Compound, Symmetry, Case, Method, Result, lab value
beta-MgMoO4, "C2/m, no. 12", -, LDA+U+SOC, computed max. energy gap near E_F 3.893 eV; computed energy separation between the highest filled and lowest empty states 3.893 eV, "optical gap 4.97 eV (the energy at which the edge's Urbach tails converge, from 100 to 500 K, by optical absorption, on a single crystal)"
Bi2SSeI2, -, "substitutional Cl on the I site (site 2 of 2) in a sheet, 1 in 12", HISS, computed max. energy gap near E_F 2.435 eV; computed energy separation between the highest filled and lowest empty states 2.435 eV, -
GdP5, "P21/m, no. 11", -, r²SCANh, computed max. energy gap near E_F 0.663 eV; computed energy separation between the highest filled and lowest empty states 0.663 eV; largest local magnetic moment (spin contribution) 7.085 μB, -
ordered CdS0.8Se0.2, "I-4, no. 82", "neutral vacant S site, 30-atom cell", r²SCAN+D3(BJ), computed max. energy gap near E_F 1.964 eV; computed energy separation between the highest filled and lowest empty states 1.964 eV, -